r2SCAN+D3(BJ)+SOC run on AsCuS2Sc2 in I-4m2 finished: m_e* = 1.09 mₑ
SCAN+rVV10 run on AgAu5 in P-62m, sheared by +2.25% between the [0001] and [11-20] axes finished: average DOS within approximately ±0.2 eV of the Fermi level = 0.278 states/eV per atom, strain-induced change in total energy = 0.611 meV per atom, stress in shear = 0.482 GPa
HSE run on CdZnSi2SbP3 in P1, at 2 GPa finished: atomic volume = 21.5 Å³ per atom
r²SCAN run on InOSr3 in Pm-3m, (001) in-plane biaxial strain of +1% finished: room-temperature resistivity = 66.7 μΩ cm
GGA-PBEsol run on AlCu in Pm-3m, (001) in-plane biaxial strain of +2.4% finished: atomic volume = 13.0 Å³ per atom; vs measured: unstrained AlCu (C2/m): volume = 14.03 Å³/atom (diffraction)
GFN1-xTB (tight binding) run on wurtzite BeTe finished: atomic volume = 21.4 Å³ per atom
r²SCAN run on SrPdSn2Si in I4mm finished: ρ = 6.503 g/cm3, mean nearest-neighbour (NN) spacing = 2.709 Å, unit-cell edge length a = 4.647 Å, lattice constant c = 10.87 Å, average distance from the Pd site to its first coordination shell = 2.354 Å
r²SCAN run on AgHf4N2Zn in P-6m2 finished: formation energy = -0.98 eV atom⁻¹
r2SCAN+D3(BJ)-ATM run on La2MgO6Si in R-3 finished: average high-frequency dielectric constant = 4.359, directionally averaged long-wavelength refractive index = 2.088, signed birefringence (n_ε − n_ω) = -0.017
revM11 run on CdSe in Cmc21 finished: theoretical band-gap energy = 5.77 eV; vs measured: CdSe (phase not stated): band gap = 1.74 eV (bulk material)
rVV10 run on W2SnSe5Te in Cm finished: average DOS within approximately ±0.4 eV of the Fermi level = 0.357 states/eV per atom
GGA-PBEsol run on BaLaSr8Zn2 in I4/mmm finished: formation energy = 0.02 eV atom⁻¹